Mg2YPt2 (I4/mmm) was studied in PBEsol, where its wavenumber of the lowest-lying optical phonon at the Brillouin zone centre (negative if imaginary) equals 81.40 cm-1. Within PET-OMat-S+D3(BJ) (machine-learned potential), TePBr (P3m1) is found to have a bulk modulus B of 32 GPa. Within PBEsol, Sc2Sb (P4/nmm) is found to have a (ρλ)_c of 86.66 10⁻¹⁶ Ω m². FeIn (P4/mmm) was studied in r²SCAN (remark: doubtful: it relaxed to a cell whose proportions differ from the given one's by over 8%), where its density of states within about 0.2 eV of the Fermi energy equals 0.639 states/eV per atom, its mean Fermi speed equals 4.143 10⁵ m/s, its spin polarization around the Fermi energy equals -61.86 % and its largest single-site spin moment (m_max) equals 2.683 μ_B. Within PBEsol, Sb2O2S (Pnnm) is found to have an isotropic shear modulus μ (Hill approximation) of 36.82 GPa, a Young's modulus (Voigt–Reuss–Hill average) of 90.86 GPa, a maximum zone-centre vibrational frequency of the computational cell of 576.2 cm-1, a polycrystalline Poisson's ratio ν (Hill average) of 0.234, a polycrystalline P-wave velocity of 4.117 km s⁻¹ and a polycrystalline transverse sound velocity of 2.427 km s⁻¹. Within PBEsol, hcp Au is found to have a bulk modulus B of 174 GPa. As measured, Au (fcc, Fm-3m) has a bulk modulus of 167 GPa (ultrasonic). TiPH (F-43m) was studied in HSE12, where its cell volume per atom equals 14.1 Å^3/atom. EuMg2Ag (Cmcm) was studied in PET-OMat-S (machine-learned potential), where its θD from the mean sound velocity equals 209.2 K.